How well do first-principles methods describe Hf3Te2 (I4/mmm)?

### Lattice constant c
| source | value | notes |
|---|---|---|
| r2SCAN+rVV10 | 18.24 Å | calculated |
| rVV10 | 18.48 Å | calculated |
| r2SCAN+D3(BJ) | 18.21 Å | calculated |
| experiment | 17.901 Å | cell quoted from ICSD entry 75936 |

### Lattice constant a
| source | value | notes |
|---|---|---|
| r2SCAN+D3(BJ) | 3.682 Å | calculated |
| r2SCAN+rVV10 | 3.682 Å | calculated |
| rVV10 | 3.724 Å | calculated |
| experiment | 3.684 Å | cell quoted from ICSD entry 75936 |